First-principles data

| crystal | symmetry | system | functional | remark | result | measured |
|---|---|---|---|---|---|---|
| Ge4Si5C3 | P3m1 | P = 2 GPa | r2SCAN+D3(BJ) | doubtful | electronic density of states near the Fermi level (within about 0.4 eV) 0.124 states/eV per atom | - |
| HfTi4Se10 | P-3m1 | -3.6% (0001) biaxial strain, out-of-plane dimension fixed | LDA | - | electronic density of states near the Fermi level (within about 0.4 eV) 0.333 states/eV per atom | - |
| WTaAl10 | P312 | - | PBEsol | doubtful | electronic density of states near the Fermi level (within about 0.4 eV) 0.280 states/eV per atom | - |
| CuInI4 | P-3m1 | +2.4% (0001) biaxial strain | PBE+D3(BJ) | - | electronic density of states near the Fermi level (within about 0.4 eV) 0.827 states/eV per atom; E_strain 4.765 meV atom⁻¹; direction-averaged in-plane stress σ_ip (positive for tension) 1.008 GPa | - |
| Ta2NbC3 | P-6m2 | - | PBEsol | - | electronic density of states near the Fermi level (within about 0.4 eV) 0.438 states/eV per atom | - |
| hexagonal Laves phase TiFe2 | - | - | WC | - | electronic density of states near the Fermi level (within about 0.4 eV) 1.183 states/eV per atom; spin polarization near the Fermi level -7.27 %; highest spin magnetic moment among all atomic sites 1.598 μ_B | ordered moment 1.4 μB (for Fe, the largest, on the 6h site, at 4 K) |
| filled skutterudite LaFe4P12 | - | - | PBE | doubtful | electronic density of states near the Fermi level (within about 0.4 eV) 0.284 states/eV per atom | - |
| Au2HgSn | P-6m2 | P = 0.5 GPa | r²SCAN | - | electronic density of states near the Fermi level (within about 0.4 eV) 0.331 states/eV per atom | - |
| Pt4GeSi | Pmc21 | - | r²SCAN | - | electronic density of states near the Fermi level (within about 0.4 eV) 0.197 states/eV per atom | - |
| Hf4SSe6Te | P3m1 | - | PBE | - | electronic density of states near the Fermi level (within about 0.4 eV) 0.128 states/eV per atom | - |
| Ti4W3IrSi8 | Pm | +3% uniaxial deformation along [010], cell otherwise fixed | PBEsol | - | electronic density of states near the Fermi level (within about 0.4 eV) 0.621 states/eV per atom; E_strain 9.902 meV atom⁻¹; uniaxial tensile stress (negative in compression) 7.594 GPa | - |
| Ag2Tl2AsCl | Pmn21 | +2% uniaxial deformation along [001], cell otherwise fixed | RPBE | - | electronic density of states near the Fermi level (within about 0.4 eV) 0.113 states/eV per atom | - |
| AgSbOS | P3m1 | - | PBEsol | - | electronic density of states near the Fermi level (within about 0.4 eV) 0.269 states/eV per atom | - |
| Mo3ReS6Se2 | Cm | under +3% shear between [100] and [010] | optB88-vdW | - | electronic density of states near the Fermi level (within about 0.4 eV) 0.281 states/eV per atom | - |
| AuCuSn2 | R3 | +2% (0001) biaxial strain | LDA | - | electronic density of states near the Fermi level (within about 0.4 eV) 0.380 states/eV per atom | - |
| Zr4V4W3Re | C2/m | -1% strain applied along the [100] axis | PBE | - | electronic density of states near the Fermi level (within about 0.4 eV) 0.960 states/eV per atom; E_strain 0.770 meV atom⁻¹; uniaxial tensile stress (negative in compression) -1.431 GPa | - |